Calculated properties

| Formula | Symmetry | System | Theory | Calculated electronic band gap [eV] | measured |
|---|---|---|---|---|---|
| ZrSeS₂ | Pm, monoclinic | - | r²SCAN+D3(BJ) | 1.16 | - |
| KBa3 | P63/mmc | - | RPBE | 0.00 | - |
| α-cristobalite GeO₂ | - | (100) face, d_slab = 5.0 Å | PBE0@PBE | 6.23 | bulk GeO2 (rutile, P42/mnm): band gap 4.68 eV |
| Mn₂P | P6̄2m, hexagonal | (101̄0) face, d_slab = 15.6 Å | PBEsol | 0.00 | bulk Mn2P (P-62m): band gap 0 eV (a metal, no gap) |
| Bi₂Sb₂Te₅Se | - | nanosheet | HSE06 | 1.13 | - |
| Sr₂H₃I | P3̄m1, trigonal | - | r²SCAN | 2.61 | - |
| rhombohedral GeSe | - | nanosheet, 5L | rSCAN | 0.00 | GeSe (Pnma): band gap 1.26 eV (nanostructure, 4 layers, diffuse reflectance) |
| Bi₂O₂Se | I4/mmm, tetragonal | (101) face, d_slab = 11.1 Å | HSE06@PBE | 2.12 | - |